Compound  Space group  System  Theory  Remark  Bulk modulus [GPa]  measured
Mg2LaZnAs3  P6_3/mmc  -  PET-OMAD-S+D3(BJ) (machine-learned potential)  -  60  -
Sr2AgPd3Al4  P-4m2  -  PET-OMAD-S (machine-learned potential)  -  78  -
SnSi4  I4_1/amd  -  LDA  -  83  -
RuGe  P6/mmm  lattice parameters set to FeGe values  PET-OMat-S (machine-learned potential)  -  338  -
NbCu2  Fd-3m  -  r²SCAN  -  177  -
YHfFe2CGe2  Cm  -  PET-OMat-S (machine-learned potential)  -  140  -
Li5RuO4  C2/m  -  MACE-MPA-0 (machine-learned potential)  -  75  -
Li2CdSiS2Se2  C2  -  HSE06  -  42  -
CrN2  P-6m2  -  vdW-DF3-opt1  -  344  CrN2 (P63/mmc): bulk modulus = 286 GPa (in situ high-pressure X-ray diffraction)
Mn2Ru3Zn  P-3m1  -  PET-OMat-S (machine-learned potential)  -  195  -
Ge8Bi2AsP3  Pm  -  MACE-MPA-0 (machine-learned potential)  -  57  -
La2Co2O5  Pbam  -  MACE-MPA-0 (machine-learned potential)  doubtful: it relaxed to a cell whose proportions differ from the given one's by over 8%  104  -
KB2AsO6  R-3  lattice parameters set to KB2SbO6 values  r²SCAN  -  48  -
In2GaAlSb4  R3m  -  PET-OMAD-S+D3(BJ) (machine-learned potential)  -  49  -
Sc3Mn2Pd  P4/mmm  -  MACE-MPA-0 (machine-learned potential)  -  68  -
Sn3Ge5Se2Te6  Cm  -  PET-OMat-S (machine-learned potential)  -  29  -